Task: estimate the LDA result for a Sb-for-Ge substitution (site 1 of 3) in ordered Ge0.3Si0.7 (Cm, No. 8) (1 out of 9) (remark: doubtful: it includes the strain energy of another functional's geometry).
Answer: substitution energy 0.9 eV

Q: What does LDA give for the (11-20) face of CuPt-type In0.5Al0.5P (thickness t = 4.0 Å)?
A: The ionization potential is 5.9 eV.

Task: estimate the LDA result for a neutral P vacancy (site 2 of 5) in ordered In0.8Al0.2P (Cm, No. 8) (simulation box of 30 atoms) (remark: doubtful).
Answer: net spin moment of the cell 0.000 μB and largest spin moment on one atom 0.000 μB

Q: What does r2SCAN+rVV10 give for a two-dimensional (2D) nanosheet of Bi2SbGaTe6 (Cm, No. 8) (1-layer) (remark: doubtful)?
A: The ionization potential is 5.2 eV.

Task: estimate the r2SCAN result for IrPdGe2 (Pmc2_1, No. 26).
Answer: volume 16 Å³ per atom

Task: estimate the PET-OMAD-S (machine-learned potential) result for a S-for-Se substitution in BiSbSeTe2 (R3m, No. 160) (1 out of 7) (remark: doubtful: it includes the strain energy of another functional's geometry).
Answer: substitution energy 0.1 eV

Q: What does PBEsol give for the (001) face of TaNO (C2/m, No. 12) (thickness t = 12.8 Å)?
A: The electron affinity is 4.5 eV.

Task: estimate the PBEsol result for NiFe (P-6m2, No. 187).
Answer: density of states within about 0.2 eV of the Fermi level 0.938 states/eV per atom, mean Fermi velocity 3.187 10⁵ m/s, spin polarisation near the Fermi level -39.80 % and largest spin moment on one atom 2.332 μB
As measured, Fe0.5Ni0.5 (alloy, Fm-3m) has an ordered moment of 2.54 μB (single crystal, for Fe, 300 K, disordered, neutron scattering).

Task: estimate the PBE+rVV10L result for a (001) film of W (about 8 Å thick, with Ag for the outermost W).
Answer: work function 4.4 eV

Task: estimate the PBEsol result for the (001) surface of InBi (P4/nmm) (19.5 Å film).
Answer: mean distance to the nearest neighbour 3.072 Å, distance between the film's outermost nuclei 18.30 Å and shortest distance between two atoms 3.025 Å

Q: What does RPBE give for a neutral Si vacancy in ordered Ge1.5Si1.5N4 (P-6, No. 174) (simulation box of 28 atoms) (remark: doubtful: the moment doesn't fit the electron count, so bands are partly filled on this k-mesh)?
A: The theoretical widest gap near the Fermi level is 2.489 eV and the theoretical gap between filled and empty levels is 0.000 eV.

Q: What does PBE give for a neutral Mg vacancy in MgAl2O4 spinel (Fd-3m, No. 227) (28-atom cell, μi = μi(pure element)) (remark: doubtful: it includes the strain energy of another functional's geometry)?
A: The defect formation energy is 8.6 eV.

Task: estimate the PBEsol+D3 result for cuprite (Cu2O).
Answer: volume 12 Å³ per atom
Experimentally, Cu2O (Pn-3m) has a volume of 12.97 Å³/atom (diffraction).

Q: What does PBE give for a neutral P-on-B antisite (4-fold site) in B2NP (P3m1) (36-atom cell)?
A: The largest shift of a host atom is 0.217 Å.

Q: What does PBE give for TiSiO4 (Cmmm, No. 65)?
A: The bulk modulus is 236 GPa.

Q: What does HSE06 give for the (001) surface of open-framework Si (Si24) (Cmcm) (19.0 Å film, hydrogen-capped)?
A: The theoretical band gap is 1.1 eV.
Experiment gives bulk Si (orthorhombic o-Si24 (CAS zeolite type), Cmcm) a band gap of 1.3 eV (quasidirect, approximate).

Task: estimate the PW91 result for the (0001) face of ilmenite-type LiNbO3 (thickness t = 18.9 Å) (remark: doubtful: it includes the strain energy of another functional's geometry).
Answer: surface energy 0.4 J/m²

Task: estimate the PET-OMat-S (machine-learned potential) result for a Ge-for-P substitution in Ag5PS4Cl2 (Amm2, No. 38) (1 out of 4).
Answer: substitution energy 0.0 eV

Q: What does revPBE+D3(BJ) give for a two-dimensional (2D) nanosheet of 4H-GaSe (4 layers thick)?
A: The ionization potential is 5.1 eV.
Measurements on GaSe (phase not stated) find an ionisation energy of 5.4 eV.

Q: What does LDA give for CdAg (P4/mmm, No. 123)?
A: The density of states within about 0.4 eV of the Fermi level is 0.262 states/eV per atom.

Task: estimate the PBEsol result for the (010) face of CoPtAl2 (Pmc2_1, No. 26) (thickness t = 20.6 Å).
Answer: density of states within about 0.2 eV of the Fermi level 0.686 states/eV per atom

Task: estimate the LAK result for cubic antiperovskite Sr3PbO.
Answer: volume 29 Å³ per atom
In the lab, it shows a volume of 27.32 Å³/atom (diffraction).

Q: What does PBE give for SnGe2SeTe2 (P3m1, No. 156) (remark: without LO-TO splitting)?
A: The top optical phonon is 172 cm⁻¹.

Q: What does PBEsol give for a (111) surface slab of Ni3Fe (~8 Å thick, outermost Ni replaced by Pt)?
A: The mean distance to the nearest neighbour is 2.454 Å, the height between the outermost atoms is 6.410 Å and the distance from a replaced site to the nearest atom of the rest of the film is 2.468 Å.

Q: What does PET-OMat-S (machine-learned potential) give for the (101) surface of KNi2Se2 (I4/mmm) (7.4 Å film)?
A: The surface energy is 0.3 J/m².

Task: estimate the r2SCAN result for the (001) face of rocksalt PbS (thickness t = 18.0 Å).
Answer: ionization potential 4.6 eV
Measurements on PbS (Fm-3m) find an ionisation energy of 5 eV (photoemission threshold).

Task: estimate the PBE result for the (110) face of B3 AlP (thickness t = 7.7 Å) (remark: doubtful: it includes the strain energy of another functional's geometry).
Answer: surface energy 0.9 J/m²

Task: estimate the PBEsol result for Ag2Bi2TeSCl4 (Amm2) (remark: doubtful: the cell and its end members may not have kept one structure).
Answer: energy of mixing from AgBiSCl2 and AgBiTeCl2 in the Cmcm structure -3.957 meV/atom

Task: estimate the PBE result for Sn2GeSi2CN8 (Pm, No. 6).
Answer: energy of formation 0.0 eV per atom

Task: estimate the PET-MAD-S 1.6 (machine-learned potential) result for Cd2Mg2S3Te (Pm, No. 6).
Answer: shear modulus (Hill average) 16.54 GPa, Young's modulus (Hill average) 44.84 GPa, highest zone-centre vibration of the computed cell 363.2 cm⁻¹, Poisson's ratio (Hill average) 0.356, longitudinal speed of sound in a polycrystal 4.342 km/s and transverse speed of sound in a polycrystal 2.055 km/s

Q: What does PBE+D3(BJ) give for a neutral W-on-Mo antisite in WMoS2Te2 (P3m1, No. 156) (simulation box of 24 atoms)?
A: The mean outward shift of the defect site's first shell of neighbours is 0.001 Å and the largest shift of a host atom is 0.009 Å.

Q: What does vdW-DF-cx give for NaCl-type CaS?
A: The bulk modulus is 61 GPa.
Measurements on it find a bulk modulus of 64 GPa.